Benchmark for CeNiAsO (P4/nmm)

Band gap. In the lab it is 0 eV (a metal, no gap). Calculations give 0.00 eV with HSE06 hybrid DFT and 0.00 eV with r2SCAN meta-GGA.